GGA-PBEsol predicts that ordered Hf0.25Zr0.75N in Pm-3m, no. 221 has a density of states within about 0.4 eV of the Fermi level of 0.322 states/eV per atom, a shear modulus (Hill average) of 161.8 GPa, a Young's modulus (Hill average) of 406.1 GPa, a highest zone-centre vibration of the computed cell of 510.5 cm⁻¹, an energy of mixing from ZrN and HfN in the Fm-3m structure of 2.172 meV/atom and a Poisson's ratio (Hill average) of 0.255.
PET-MAD-S 1.6 (machine-learned potential) gives CsKSnCl6 in F-43m a shear modulus (Hill average) of 6.95 GPa, a Young's modulus (Hill average) of 17.64 GPa, a highest zone-centre vibration of the computed cell of 299.1 cm⁻¹, a Poisson's ratio (Hill average) of 0.269, a longitudinal speed of sound in a polycrystal of 2.661 km/s and a transverse speed of sound in a polycrystal of 1.496 km/s.
r2SCAN+rVV10 predicts that Mg4Zn3O7 in C2/m, no. 12 has a volume of 9.4 Å³/atom.
DFT-LDA gives a (001)-oriented ruthenium aluminide surface in P213, no. 198 (thickness t = 4.8 Å) a density of states within about 0.2 eV of the Fermi level of 1.261 states/eV per atom.
optB88-vdW gives YCI in C2/m, no. 12 a density of states within about 0.2 eV of the Fermi level of 0.306 states/eV per atom.
GGA-PBE predicts that Al4Co3Ru in Im-3m, no. 229 has a volume of 12.2 Å³/atom.
GGA-PBEsol gives hexagonal-diamond germanium a lattice constant a of 4.007 Å, a lattice constant c of 6.600 Å, a density of 5.257 g/cm³, a mean distance to the nearest neighbour of 2.457 Å and a shortest distance between two atoms other than H of 2.457 Å. As measured, Ge (P63/mmc) has a = 3.986, c = 6.577 Å (nanostructure, synchrotron X-ray diffraction). As measured, Ge (diamond, Fd-3m) has a density of 5.327 g/cm³ (298 K).
DFT-LDA predicts that ScGe2SbSe5 in P3m1 has a hole mass (harmonic mean over directions) of 1.116 m_e.
HSE06@PBE gives a (10-10)-oriented wurtzite silicon carbide surface (hydrogen-terminated film, 13.3 Å thick) a calculated band gap of 3.59 eV. Experiment gives bulk SiC (2H, P63mc) a band gap of 3.2 eV.
r²SCAN gives a (10-10)-oriented CoPd surface in P-3m1, no. 164 (thickness t = 9.1 Å) a net moment of 1.14 μB/atom.
DFT-LDA predicts that Sr2HfZrS5O in Cm has a mean distance from O to its 2 nearest neighbours of 2.045 Å and a mean distance from S to its 2 nearest neighbours of 2.491 Å.
revPBE predicts that a (010)-oriented CdIn surface in Cmmm, no. 65 (thickness t = 4.7 Å) has a calculated band gap of 0.00 eV.
GGA-PBEsol predicts that a (11-20)-oriented TaNbCN surface in R3m, no. 160 (thickness t = 7.8 Å) has a surface energy of 3.06 J/m2.
mBJ gives a neutral N vacancy (site 2 of 2) in beta-Ge3N4 in P63/m (28-atom cell) (remark: doubtful) a net spin moment of the cell of 0.500 μB and a largest spin moment on one atom of 0.100 μB.
PET-OMat-S (machine-learned potential) gives the neutral Al vacancy (V_{Al}) in Sc2AlN3 in P-3m1, no. 164 (24-atom cell, chemical potentials of the pure elements) a defect formation energy of 7.76 eV.
PBE0@PBE predicts that the (11-20) surface of GaAlAsSb in R3m (8.3 Å film) has an electron affinity of 3.55 eV.